First-principles data

Formula; Symmetry; System; Method; Remark; Result; lab value
CsLuC2O6; C2/c; -; PBE+D3(BJ); doubtful; hole effective mass (harmonic mean over directions) 2.978 m_e; -
Zr2CS MAX phase; -; -; r²SCAN; -; "a 3.428 Å; unit-cell edge length c 12.20 Å; ρ 6.061 g/cc; mean nearest-neighbour distance 2.418 Å"; a = 3.412, c = 12.145 Å (powder XRD), density = 6.2 g/cm³
HfSiC2; R3m, rhombohedral; +1% biaxial strain in the (0001) plane; HSE06@PBE; -; computed direct band gap 2.173 eV; -
SrPbO3; Imma; -; PBE; -; relative energy vs. the Cmcm polymorph -2.31 meV per atom; -
CdS; P3m1, trigonal; -3% biaxial strain in the (0001) plane; Stillinger-Weber (force field); -; "strain energy 20.39 meV per atom; average of the two in-plane principal stresses (tension taken as positive) -4.575 GPa"; -
SnCSi2O8; C2, monoclinic; at 6 GPa; PBE; -; "largest Si–ligand distance in the first coordination shell 1.660 Å; volume strain εV -11.87 %"; -
RbKVF5; C2/m, monoclinic; -; PBE+U; -; mean atomic volume 17 Å3/atom; -
ScN; P63/mmc; -; PBE; -; compression modulus 185 GPa; ScN (Fm-3m): bulk modulus = 221 GPa (powder, synchrotron XRD in a diamond anvil cell to 53.9 GPa)
ordered Mg0.5Zn0.5O; P3m1, trigonal; -2.25% biaxial strain in the (0001) plane, other dimensions held; GW (G0W0@PBEsol); -; computed direct band gap 3.771 eV; Mg0.5Zn0.5O (alloy, P63mc): band gap = 4.5 eV (film)
MnRh; Pm-3m; -; SCAN; -; net magnetic moment μ 2.1 Bohr magnetons per atom; -
ordered MgSn0.5Ge0.5N2; Pc, monoclinic; -; PBEsol; without LO-TO splitting; ω_max(Γ) 715 cm^-1; -
PbCdS2; P-6m2, hexagonal; -; r2SCAN+rVV10; -; computed electronic band gap 0.0 eV; -